PW91 run on Sr2RuNbO6 (P4/mmm, tetragonal) finished: magnetic moment per atom = 0.12 μB per atom
r²SCAN run on CsSc2CrF10 (Pmma, orthorhombic) finished: magnetic moment per atom = 0.00 μB per atom
PBE run on spinel CdCr2S4 (Fd-3m, cubic), +2.25% biaxial strain in the (001) plane finished: magnetic moment per atom = 0.86 μB per atom; vs measured: CdCr2S4 (spinel, Fd-3m): saturation moment per atom = 0.793 μB (single crystal, 4.2 K, vapor transport grown)
r2SCAN+D3(BJ) run on Sr3ZrRuO7 (I4mm, tetragonal), at 4 GPa finished: magnetic moment per atom = 0.17 μB per atom
SCAN run on LaBi2RuO6 (R3) finished: magnetic moment per atom = 0.10 μB per atom
vdW-DF run on Mn5B2Si (I4/mcm, tetragonal) finished: magnetic moment per atom = 1.02 μB per atom; vs measured: saturation moment per atom = 0.7662 μB (polycrystal, 5 K, SQUID magnetometry)
r²SCAN run on Ag2MnFeF7 (Imma, orthorhombic) finished: magnetic moment per atom = 0.00 μB per atom
PBEsol run on Fe4N (Pm-3m, cubic) finished: magnetic moment per atom = 1.54 μB per atom; vs measured: saturation moment per atom = 1.8 μB
MS2 run on Co2CuAl (P-6m2, hexagonal) finished: magnetic moment per atom = 0.71 μB per atom
revPBE run on Li4CuCoO4 (P2/m, monoclinic) finished: magnetic moment per atom = 0.11 μB per atom
PBE run on FeBi2Se4, nanosheet, +1.5% biaxial strain in its plane finished: magnetic moment per atom = 0.06 μB per atom
PBE run on CuCo5O6 (P3m1, trigonal), at 8 GPa finished: magnetic moment per atom = 1.17 μB per atom